DFT results

- Sm3SnC in Pm-3m: the Hubbard-I limit (on PBEsol, with multiplets scaled to measurement) unoccupied 4f level position (EF = 0) 1.48 eV, rare-earth valence (Hubbard-I) 3
- cubic BiSm in Fm-3m, #225: the Hubbard-I limit (on PBEsol, with multiplets scaled to measurement) unoccupied 4f level position (EF = 0) 1.20 eV, rare-earth valence (Hubbard-I) 3
- hexagonal Bi3CuY2Sm3 in P63/mcm, #193: the Hubbard-I limit (on PBEsol, with multiplets scaled to measurement) unoccupied 4f level position (EF = 0) 0.60 eV, rare-earth valence (Hubbard-I) 3